| crystal | symmetry | functional | result | experiment |
|---|---|---|---|---|
| BeHg$_3$Se$_2$Te$_2$ | Pmm2 | DFT (PBEsol) | G$_{VRH}$ 16.96 GPa; Hill Young's modulus E$_H$ 45.78 GPa; ν$_H$ 0.350; polycrystalline longitudinal sound velocity 3.119 km/s; S-wave velocity of the polycrystalline material 1.500 km/s; elastic Debye temperature θ$_D$ 164.9 K | - |
| In$_4$As$_3$Bi | P-43m | DFT (PBEsol) | G$_{VRH}$ 22.29 GPa; Hill Young's modulus E$_H$ 58.08 GPa; elastic stiffness c11 68.80 GPa; elastic stiffness c12 39.19 GPa; elastic stiffness c44 29.33 GPa; ν$_H$ 0.303 | - |
| Be$_2$CdHgTe$_4$ | I-4 | MACE-MPA-0+D3(BJ) (machine-learned potential) | G$_{VRH}$ 21.16 GPa; Hill Young's modulus E$_H$ 56.03 GPa; elastic stiffness c11 73.00 GPa; elastic stiffness c12 46.11 GPa; elastic stiffness c13 44.31 GPa; elastic stiffness c33 63.45 GPa | - |
| TaNb$_6$Ag | Pm-3 | DFT (PBEsol) | G$_{VRH}$ 56.89 GPa; Hill Young's modulus E$_H$ 154.8 GPa; elastic stiffness c11 275.7 GPa; elastic stiffness c12 139.0 GPa; elastic stiffness c44 50.29 GPa; ν$_H$ 0.360 | - |
| B1 SrO | - | PET-OMAD-S (machine-learned potential) | G$_{VRH}$ 55.85 GPa; Hill Young's modulus E$_H$ 138.4 GPa; elastic stiffness c11 173.5 GPa; elastic stiffness c12 45.69 GPa; elastic stiffness c44 51.05 GPa; ν$_H$ 0.239 | shear modulus 58.7 GPa, Young's modulus 143 GPa (cubic, polycrystal, 293 K, isotropic average from single-crystal data), C11 173 GPa (NaCl type, single crystal, 298 K, adiabatic), C12 43.5 GPa (rock salt, single crystal), C44 56 GPa, Poisson's ratio 0.21 (cubic, polycrystal, 293 K) |
| Zr$_2$SnN | R3m | PET-OMat-S (machine-learned potential) | G$_{VRH}$ 69.01 GPa; Hill Young's modulus E$_H$ 177.4 GPa; elastic stiffness c11 213.4 GPa; elastic stiffness c12 95.03 GPa; elastic stiffness c13 95.96 GPa; elastic stiffness c33 242.5 GPa | - |
| InSnSb | P6$_3$mc | DFT (PBEsol) | G$_{VRH}$ 19.32 GPa; Hill Young's modulus E$_H$ 49.99 GPa; elastic stiffness c11 58.67 GPa; elastic stiffness c12 30.33 GPa; elastic stiffness c13 31.04 GPa; elastic stiffness c33 61.80 GPa | - |
| Na$_2$SrBiF | P4/mmm | DFT-LDA | G$_{VRH}$ 28.94 GPa; Hill Young's modulus E$_H$ 69.70 GPa; elastic stiffness c11 78.10 GPa; elastic stiffness c12 23.89 GPa; elastic stiffness c13 15.86 GPa | - |
| Na$_3$Li$_5$Te$_4$ | P-43m | PET-OMat-S (machine-learned potential) | G$_{VRH}$ 10.21 GPa; Hill Young's modulus E$_H$ 26.68 GPa; highest phonon frequency at q = 0 for the cell used in the calculation 311.6 cm-1; enthalpy of mixing ΔH$_{mix}$ from the Fm-3m end members Li$_2$Te and Na$_2$Te 41.78 meV atom⁻¹; ν$_H$ 0.306; polycrystalline longitudinal sound velocity 3.405 km/s | - |
| scheelite-type CaMoO4 | I41/a | DFT (PBEsol) | G$_{VRH}$ 36.53 GPa; Hill Young's modulus E$_H$ 95.44 GPa; elastic stiffness c11 144.5 GPa; elastic stiffness c12 65.42 GPa; elastic stiffness c13 49.21 GPa; elastic stiffness c33 126.8 GPa | shear modulus 40 GPa (tetragonal, single crystal, 298 K, Hill average of single-crystal constants, adiabatic, ultrasonic pulse), Young's modulus 103 GPa, C11 144 GPa (powellite, single crystal, 298 K), C12 66.4 GPa (tetragonal, single crystal, 298 K), C13 46.6 GPa (tetragonal, single crystal, 298 K), C33 126 GPa (single crystal, 293 K) |
| Ta$_4$CP$_2$N | P-3m1 | PET-OMat-S (machine-learned potential) | G$_{VRH}$ 102.7 GPa; Hill Young's modulus E$_H$ 266.2 GPa; elastic stiffness c11 320.8 GPa; elastic stiffness c12 114.4 GPa; elastic stiffness c13 201.2 GPa; elastic stiffness c33 310.4 GPa | - |
| La$_2$InGa | Fm-3m | SevenNet-0 (machine-learned potential) | G$_{VRH}$ 6.19 GPa; Hill Young's modulus E$_H$ 17.81 GPa; elastic stiffness c11 52.95 GPa; elastic stiffness c12 46.99 GPa; elastic stiffness c44 10.04 GPa; ν$_H$ 0.439 | - |